Simulation summary

crystal & symmetry & case & theory & theoretical VBM–CBM gap [eV] & measured \\
\hline
silver & Im-3m, no. 229 & +3.6% uniaxial strain along [001], other dimensions held & optB88-vdW & 0.00 & unstrained Ag (phase not stated): band gap = 0 eV (a metal, no gap) \\
Al2SiO5 & Cmcm, no. 63 & - & HISS & 9.07 & Al2SiO5 (Pnma): band gap = 9.1 eV (single crystal, XPS valence edge plus core-level electron energy loss onset) \\
Pd3ScZn2 & P4/mmm, no. 123 & - & HSE06 & 0.00 & - \\
HgCd2MgSTe3 & Pm, no. 6 & - & PBEsol & 0.00 & - \\
B2Sb4N3P3 & P3m1 & - & HSE06 & 0.00 & - \\
kesterite Cu2ZnSnSe4 & I-4 & +2.25% biaxial strain in the (110) plane, other dimensions held & LDA & 0.00 & unstrained Cu2ZnSnSe4 (tetragonal, I-4): band gap = 1.0 eV \\
TiZrMg2O6 & R3, no. 146 & +1.2% biaxial strain in the (11-20) plane & GW (G0W0 from PBEsol) & 5.65 & - \\
La4GeSi3 & Pmm2, no. 25 & - & HISS & 0.00 & - \\
C8H5ClN4 & P-1, no. 2 & at 4.5 GPa & HISS & 3.43 & - \\
Ru2Co2Ni5 & C2/m & - & PBEsol & 0.00 & - \\
3R-copper scandium oxide & - & - & mTASK & 3.20 & optical gap = 3.88 eV (3-layer polytype, powder, UV-vis absorption spectra) \\
C12H14N4O6Zn & P-1, no. 2 & at 0.5 GPa & rVV10 & 2.37 & - \\